Calculated properties

| Formula | Symmetry | Case | Theory | Remark | Result | measured |
|---|---|---|---|---|---|---|
| hexagonal NaLiS | P6$_{3}$/mmc | - | r2SCANh | - | calculated band gap 4.47 eV | - |
| monoclinic Ta$_{6}$Mo | C2/m | +3% uniaxial deformation along [010], cell otherwise fixed | PBEsol | - | density of states within about 0.2 eV of the Fermi level 1.137 states/eV per atom; energy relative to the unstrained cell 14.27 meV/atom; uniaxial stress, positive in tension 8.551 GPa | - |
| hexagonal MnNiP | P$\bar{6}$2m | +0.8% (0001) biaxial strain | PET-OMat-S (machine-learned potential) | - | energy relative to the unstrained cell 1.027 meV/atom; mean in-plane stress, positive in tension 1.849 GPa | - |
| rhombohedral Hf$_{4}$Zr$_{3}$N$_{7}$ | R$\bar{3}$m | +4.5% [0001]/[1$\bar{1}$00] shear strain | rev-vdW-DF2 | - | density of states within about 0.4 eV of the Fermi level 0.304 states/eV per atom | - |
| cubic RbAgF$_{3}$ | Pm$\bar{3}$m | initialized in Pm-3m symmetry | LDA | - | volume 15.4 Å³ per atom | RbAgF3 (I4/mcm): volume 16.94 Å³/atom (diffraction) |
| orthorhombic VHf$_{2}$TaO$_{8}$ | Cmm2 | - | r2SCAN | - | largest spin moment on one atom 1.830 μB | - |
| NbSSe | - | two-dimensional crystal, +1% in-plane biaxial strain | PET-OMat-S (machine-learned potential) | - | lowest optical phonon at the zone centre (negative if imaginary) 154.0 cm⁻¹ | - |
| orthorhombic BiSbO$_{2}$Te$_{2}$ | Cmmm | - | PBE | - | density 6.967 g/cm³; mean distance to the nearest neighbour 2.478 Å; lattice constant a 7.344 Å; lattice constant b 12.02 Å; lattice constant c 3.336 Å; mean distance from the Te site to its first shell of neighbours 3.045 Å | - |
| monoclinic Sb$_{4}$S$_{3}$Te$_{3}$ | C2/m | - | PBE+D3(BJ) | - | formation energy -0.19 eV per atom | - |
| defect chalcopyrite cadmium gallium telluride | - | - | LDA | - | hole mass (harmonic mean over directions) 0.192 m_e | - |
| LuNbS4 | I-4m2 | - | MACE-MPA-0 (machine-learned potential) | - | lowest optical phonon at the zone centre (negative if imaginary) -172.3 cm⁻¹ | - |
| CdHgSbF | P-6m2 | - | PBE+D3 | - | calculated band gap 0.00 eV | - |
| orthorhombic NbMoReWS$_{8}$ | Pmm2 | +2% (010) biaxial strain | GFN1-xTB (tight binding) | doubtful: it relaxed to a cell whose proportions differ from the given one's by over 8% | volume 17.3 Å³ per atom | - |
| bcc lead | - | - | r2SCAN | - | density of states within about 0.2 eV of the Fermi level 0.560 states/eV per atom; mean Fermi velocity 13.83 10⁵ m/s | - |
| orthorhombic Te$_{6}$O$_{11}$Br$_{2}$ | Cmcm | - | r2SCAN | - | longest distance from O to its first shell of neighbours 2.046 Å | - |
| Ruddlesden-Popper strontium orthostannate | I4/mmm | - | PBE | - | hole mass (harmonic mean over directions) 1.404 m_e | - |
| germanium | - | - | PET-OMAD-S (machine-learned potential) | - | bulk modulus 64 GPa | bulk modulus 77.2 GPa (diamond, 298 K) |
| tetragonal Fe$_{6}$PtCu | P4/mmm | - | PBEsol | - | magnetic moment 1.86 μB per atom | - |
| monoclinic PbGe$_{3}$S$_{4}$ | Pm | lattice fixed to that of PbGe$_{3}$Se$_{4}$ | rev-vdW-DF2 | - | hole mass (harmonic mean over directions) 1.018 m_e | - |
| monoclinic In$_{3}$GaP$_{3}$Sb | Pm | under uniaxial strain of +1% in the [010] direction | LDA | - | volume 25.7 Å³ per atom | - |
| AuCa$_{2}$N | Fm$\bar{3}$m | at 10 GPa | PBE | - | volume 17.4 Å³ per atom | AuCa2N (Cmcm) at ambient pressure: volume 19.89 Å³/atom (diffraction) |
| trigonal SnMoSe$_{4}$ | P$\bar{3}$m1 | under an applied pressure of 1 GPa | PBE+D3(BJ) | - | lattice constant a 3.491 Å; lattice constant c 24.52 Å; density 6.809 g/cm³; mean distance to the nearest neighbour 2.640 Å; shortest distance from Mo to its first shell of neighbours 2.574 Å; longest distance from Mo to its first shell of neighbours 2.576 Å | - |
| orthorhombic EuW$_{2}$Fe$_{10}$ | Immm | - | PBE+U | - | largest spin moment on one atom 6.700 μB | - |
| rhombohedral SmLa | R$\bar{3}$m | under uniaxial strain of +1.5% in the [1$\bar{1}$00] direction | RPBE | - | density of states within about 0.2 eV of the Fermi level 4.264 states/eV per atom; spin polarisation near the Fermi level 65.37 %; largest spin moment on one atom 5.792 μB | - |